Computed values

PbS [R3m] by WC -> calculated smallest direct gap 1.671 eV; vs experiment: PbS (rocksalt, Fm-3m): smallest direct gap = 0.41 eV (300 K, direct)
RbNaAg2Te2 [P-3m1] by GGA-PBEsol -> calculated smallest direct gap 0.479 eV
C5H6N2O5 [P-1], (001) in-plane biaxial strain of +1.2% by HSE06+D3(BJ) -> calculated smallest direct gap 3.739 eV, hole mass (harmonic mean over directions) 2.065 m_e
BeO [P42/mnm] by HSE -> calculated smallest direct gap 9.222 eV, hole mass (harmonic mean over directions) 1.120 m_e, median energy of the optical transitions 16.48 eV; vs experiment: BeO (wurtzite, P63mc): band gap = 10.6 eV
Na3VSSe3 [R3m] by HSE -> calculated smallest direct gap 2.822 eV, shear modulus (Hill average) 3.37 GPa, Young's modulus (Hill average) 8.94 GPa, elastic constant C11 12.25 GPa, elastic constant C12 4.88 GPa, elastic constant C13 7.85 GPa
SnGeSi4 [Cm] by HSE -> calculated smallest direct gap 1.230 eV
Ga7N2P5 [I-4m2], uniaxial strain ∥ [001]: +0.75% by HSE -> calculated smallest direct gap 1.190 eV
SrFe2O4 [Imma] by HSE -> calculated smallest direct gap 2.567 eV, shear modulus (Hill average) 62.43 GPa, Young's modulus (Hill average) 163.8 GPa, largest spin moment on one atom 4.056 μB, Poisson's ratio (Hill average) 0.312, longitudinal speed of sound in a polycrystal 6.817 km/s
In2Ga3P5 [Cm], +2.4% uniaxial strain along [010], other dimensions held by HSE -> calculated smallest direct gap 1.839 eV, energy relative to the unstrained cell 5.497 meV/atom, uniaxial stress, positive in tension 3.371 GPa; vs experiment: Ga0.6In0.4P (alloy, F-43m): band gap = 1.85 eV (approximate; 30-35 nm film made by In ion implantation of GaP(111) and annealing)
ZnBr3 [C2] by TASK -> calculated smallest direct gap 3.001 eV
Zn7HgSe7Te [P3m1] by PBE0 -> calculated smallest direct gap 1.772 eV
SiO2 [P212121] by TPSSh -> calculated smallest direct gap 7.084 eV; vs experiment: SiO2 (P42/mnm): optical gap = 8.75 eV (single crystal, 290 K, optical absorption threshold)
YSc6InN8 [C2/m] by GGA-PBEsol -> calculated smallest direct gap 0.311 eV
AlGa4NP4 [P1], (001) in-plane biaxial strain of -2.4% by vdW-DF -> calculated smallest direct gap 1.891 eV
BaAg2GeS3Se [P21], (100) in-plane biaxial strain of -1% by HSE -> calculated smallest direct gap 1.602 eV, energy relative to the unstrained cell 0.973 meV/atom, mean in-plane stress, positive in tension -0.553 GPa
Ag2MgSnS4 [I-42m] by HSE -> calculated smallest direct gap 1.675 eV